DFT results

[DFT-HSE06] LaIrCu (No. 74): lowest zone-centre optic mode frequency (negative when imaginary) = 65.34 cm⁻¹
[rVV10] La4TeSe3Cl4 (No. 42): conduction-band effective mass = 1.54 m_0
[DFT-PBEsol] Ti3Si4C7 (R3m), +1% biaxial strain in the (10-10) plane: E_strained − E_unstrained = 2.928 meV per atom, avg. in-plane stress (+ = tension) = 4.074 GPa
[DFT-HSE06] beta-Bi2Ti4O11, +1% (001) biaxial strain: volume per atom = 12.3 Å³ per atom; vs experiment: unstrained Bi2Ti4O11 (C2/m): volume 12.24 Å³/atom (diffraction)
[DFT-PBEsol] AcBr2I (Cmcm): conduction-band effective mass = 0.56 m_0
[DFT-r2SCAN] Ag2HgGeTeS3 (No. 8): highest Gamma-point phonon wavenumber of the calculated cell = 366.0 cm⁻¹, enthalpy of mixing ΔH_mix from the I-42m end members Ag2HgGeS4 and Ag2HgGeTe4 = 11.75 meV per atom
[r2SCANh] KRbIn2As2O (No. 8), +1.5% [010]/[100] shear strain: theoretical band gap Eg = 1.70 eV
[DFT-r2SCAN] SiGe7 (No. 156): lowest zone-centre optic mode frequency (negative when imaginary) = 54.33 cm⁻¹, average lattice thermal conductivity at 300 K = 42.07 W m-1 K-1, in-plane (⊥ c) lattice thermal conductivity at 300 K = 46.49 W m-1 K-1, c-axis lattice thermal conductivity at 300 K = 33.22 W m-1 K-1, directionally averaged lattice thermal conductivity at 300 K without isotope scattering = 48.18 W m-1 K-1
[DFT-PBEsol] LiYSe2 (No. 164): lowest zone-centre optic mode frequency (negative when imaginary) = 124.0 cm⁻¹, mean high-frequency relative permittivity = 7.428, polarization-averaged long-wavelength refractive index = 2.725, linear birefringence (e-ray index minus o-ray index) = -0.275
[DFT-HSE06] Cu5Ge (No. 155): E_form = -0.03 eV atom⁻¹
[DFT-PBEsol] MgAl (Cmcm): volume per atom = 19.3 Å³ per atom
[PET-MAD-S 1.6 (machine-learned potential)] BaRaCaSeO6 (No. 216): longitudinal wave velocity of the polycrystalline aggregate = 5.739 km/s, transverse acoustic velocity vT in polycrystalline form = 3.439 km/s, Debye temperature derived from elastic moduli = 470.2 K
[DFT-HSE06] Mn2P (No. 140), +1.2% [001]/[110] shear strain: lowest zone-centre optic mode frequency (negative when imaginary) = 217.6 cm⁻¹
[DFT-PBEsol] Ti6Ru2ZnCd3 (No. 107): longitudinal wave velocity of the polycrystalline aggregate = 5.200 km/s, transverse acoustic velocity vT in polycrystalline form = 2.625 km/s, Debye temperature derived from elastic moduli = 346.1 K
[r2SCAN+rVV10+SOC] Nb2Ti2C3 (No. 160), at the lattice parameters of Nb2V2C3: DOS within ~0.2 eV of EF = 0.406 states/eV per atom
[DFT-HSE06] Ge2Sc (No. 69): volume per atom = 18.6 Å³ per atom
[DFT (LDA)] Cu2Al2S3Te (No. 5): volume per atom = 19.6 Å³ per atom
[DFT-r2SCAN] HfTiN2O (No. 107), -1.6% (110) biaxial strain (remark: without LO-TO splitting): highest Γ-point phonon frequency = 852 cm⁻¹
[DFT-PBEsol] CdZn2Se3 (No. 44): volume per atom = 24.1 Å³ per atom
[DFT-HSE06] KMg4P3 (R-3m): theoretical band gap Eg = 1.93 eV
[PBEsol+D3] KLi2As (No. 59): volume per atom = 22.0 Å³ per atom
[DFT-HSE06] ZnCd2 (No. 225): volume per atom = 22.2 Å³ per atom
[DFT-PBEsol] ScInCO (No. 186) (remark: doubtful): ε(0) = 27.6
[SevenNet-0 (machine-learned potential)] BaCO3 (No. 44): volume per atom = 16.8 Å³ per atom; vs experiment: BaCO3 (Pnma): volume 15.23 Å³/atom (298 K, diffraction)